BaPt2Sb2 in C2/m by r²SCAN+rVV10 => cell volume per atom 24.0 Å³ per atom
B20 RuGe by DFT-HSE06 => cell volume per atom 14.1 Å³ per atom
double perovskite Ba2NiWO6 by DFT-r2SCAN => cell volume per atom 13.2 Å³ per atom; vs expt.: volume = 13.12 Å³/atom (diffraction)
monoclinic Ti4NbN4 in No. 12 by DFT-r2SCAN => cell volume per atom 10.8 Å³ per atom